Al₆Cu₃Rh in P3m1 | mBEEF | atomic volume: 14.7 Å³/atom
WSi₂C₃ in P3m1, at 6 GPa | MACE-MPA-0 (machine-learned potential) | atomic volume: 10.8 Å³/atom
Ga₂CuBa in Cmcm | r2SCAN+SOC | atomic volume: 22.8 Å³/atom
CuSrSb in P4/nmm | LDA | atomic volume: 23.9 Å³/atom
Al4Ni3Ag in P-4m2, +1.6% uniaxial strain along [001] | EAM (force field) | atomic volume: 14.9 Å³/atom
AuSn in R-3m | WC | atomic volume: 22.5 Å³/atom [observed: AuSn (P63/mmc): volume 22.35 Å³/atom (diffraction)]
Ru₂SrGeAs in Fmm2, ordered, space group I4mm | r²SCAN | atomic volume: 19.3 Å³/atom
AlMn₄W in F4̄3m | HSE03 (remark: doubtful) | atomic volume: 16.1 Å³/atom
Al₂GaB₂Sb₅ in R3m | r²SCAN | atomic volume: 24.8 Å³/atom
ZrS3 in Cmcm, at 1.5 GPa | r2SCAN+D3(BJ) | atomic volume: 20.5 Å³/atom
Au₂RuMg₃ in P4/mmm | PET-OMat-S (machine-learned potential) | atomic volume: 17.0 Å³/atom
Ga₂Gd in P6/mmm, +1% strain applied along the [11̄00] axis | GGA-PBEsol | atomic volume: 20.7 Å³/atom [observed: unstrained Ga2Gd (P6/mmm): volume 21.30 Å³/atom (diffraction)]
Ba3SrAu2O in C2/m, +1% uniaxial strain along [010] | r²SCAN | atomic volume: 32.2 Å³/atom
C₆H₄Br₂O₂Se in Pc, at 0.5 GPa | HSE06+D3(BJ) | atomic volume: 13.3 Å³/atom [observed: C6H4Br2O2Se (Pc) at ambient pressure: volume 13.96 Å³/atom (120 K, diffraction)]
Ni₂PtCo₃W₂ in Pmm2 | GGA-PBEsol | atomic volume: 12.0 Å³/atom
MoW₂Ta₃ in Cmmm | GGA-PBEsol | atomic volume: 16.5 Å³/atom
PdTeBr in C2/m | rev-vdW-DF2 | atomic volume: 26.0 Å³/atom
NbHf₄N₄ in I4/m | PET-OMAD-S (machine-learned potential) | atomic volume: 12.3 Å³/atom
NiMo₂ in I4/mcm | EAM (force field) | atomic volume: 14.2 Å³/atom
C₂₀H₂₀F₆O₄PS₁₂ in P1̄, at 6 GPa | HSE06+D3(BJ) | atomic volume: 9.4 Å³/atom [observed: C20H20F6O4PS12 (P-1) at ambient pressure: volume 12.20 Å³/atom (293 K, diffraction)]
Ni₄W in I4/m | r²SCAN | atomic volume: 11.4 Å³/atom [observed: volume 11.67 Å³/atom (diffraction)]
ordered In₀.₄Ga₀.₆P₀.₈Sb₀.₂ in R3m | GGA-PBEsol | atomic volume: 23.9 Å³/atom
PtRbCsH₄ in I4̄m2, +1% strain applied along the [100] axis | GGA-PBEsol | atomic volume: 22.0 Å³/atom
NbInS₃ in P2₁/m, +1% (100) biaxial strain | r2SCAN+D3(BJ) | atomic volume: 19.8 Å³/atom
WNb₃Ta₄ in P4/mmm | GGA-PBEsol | atomic volume: 17.3 Å³/atom
NiMgPI in Pmm2 | MACE-MPA-0 (machine-learned potential) | atomic volume: 25.1 Å³/atom
PdRhAs in P6̄2m, +1% strain applied along the [0001] axis | PET-OMAD-S (machine-learned potential) | atomic volume: 14.7 Å³/atom
AuH in P6₃mc | PBEsol+D3(BJ) | atomic volume: 10.7 Å³/atom
TeO3 in R-3c, -2.4% uniaxial strain along [0001] | GGA-PBEsol | atomic volume: 11.7 Å³/atom [observed: unstrained TeO3 (R-3c): volume 11.27 Å³/atom (diffraction)]
BaPtP6 in C2/m | vdW-DF | atomic volume: 24.2 Å³/atom
Cs3NaTe4 in Immm | HSE06 | atomic volume: 49.8 Å³/atom
PbGe₃C₂ in P3m1 | r²SCAN | atomic volume: 17.9 Å³/atom